Computed values

- Ca2Rh3Cu2B4 [Fmmm]: r2SCAN+rVV10 energy of formation -0.30 eV/atom
- Be4Te3Se [Amm2], +3% (010) biaxial strain, out-of-plane dimension fixed: AM05 energy relative to the unstrained cell 15.46 meV/atom, mean in-plane stress, positive in tension 3.593 GPa
- CaMg [Pm-3m], in the unit cell of CaZn: AM05 (remark: without LO-TO splitting) top optical phonon 279 cm-1
- Pd2Tl3 [P-3m1]: vdW-DF lowest optical phonon at the zone centre (negative if imaginary) 50.61 cm⁻¹
- HfZr4Se10 [P-3m1], uniaxial ε_[11-20] = +3%, ε⊥ = 0: hybrid DFT (HSE06) calculated smallest direct gap 1.616 eV
- Na2LiSb [P63/mmc]: DFT-PBEsol hole mass (harmonic mean over directions) 0.316 m_e, shear modulus (Hill average) 17.60 GPa, Young's modulus (Hill average) 42.26 GPa, elastic constant C11 53.28 GPa, elastic constant C12 12.21 GPa
- antiperovskite Sc3InN [Pm-3m]: DFT (r2SCAN) lattice constant a 4.464 Å, density 4.923 g/cm³, mean distance to the nearest neighbour 2.417 Å, mean distance from Sc to its 2 nearest neighbours 2.232 Å; vs experiment: a = 4.448 Å (diffraction)
- HgZnCdSe3 [Cc]: DFT-PBEsol (remark: doubtful: the gap is so narrow that the bands may be crossed or inverted) calculated band gap 0.11 eV